Computed values

Formula, Symmetry, Case, Functional, Volume [Å³/atom], experiment
Hf5Au3B, "P6_3/mcm, No. 193", -, r²SCAN+rVV10, 18.0, -
Sr3Cr2W2O12, P-4m2, -, DFT-r2SCAN, 12.3, -
PbTaO4, "P-1, No. 2", -, r²SCAN+rVV10, 13.3, -
LiTh2Co3, "P6_3/mmc, No. 194", nonmagnetic calculation, DFT-r2SCAN, 16.1, -
LiCdBi, "F-43m, No. 216", -, r²SCAN+rVV10, 26.4, -
CdFeS2, I-42d, -, DFT-r2SCAN, 22.1, -
KCo2Sb2, "I4/mmm, No. 139", -, DFT-PBEsol, 22.4, -
KPbPS4, "Pnma, No. 62", -, r²SCAN+rVV10, 25.5, volume = 26.24 Å³/atom (diffraction)
Li4UO5, "I4/m, No. 87", nonmagnetic calculation, DFT-r2SCAN, 9.9, -
YCo3Pt2, "P6/mmm, No. 191", -, DFT-r2SCAN, 15.6, -
BaCa2, "Fd-3m, No. 227", -, DFT-r2SCAN, 53.4, -
Ti4WSi3, P-31m, -, DFT-r2SCAN, 15.2, -
Th2NiPt, "Amm2, No. 38", -, DFT-r2SCAN, 23.4, -
Cs2Mn3F8, "P-3m1, No. 164", -, r²SCAN+U, 21.7, -
HgCdAsBr, "Pmma, No. 51", -, r²SCAN+D4, 30.9, -
LaTl2, "Cmmm, No. 65", -, DFT-r2SCAN, 29.9, -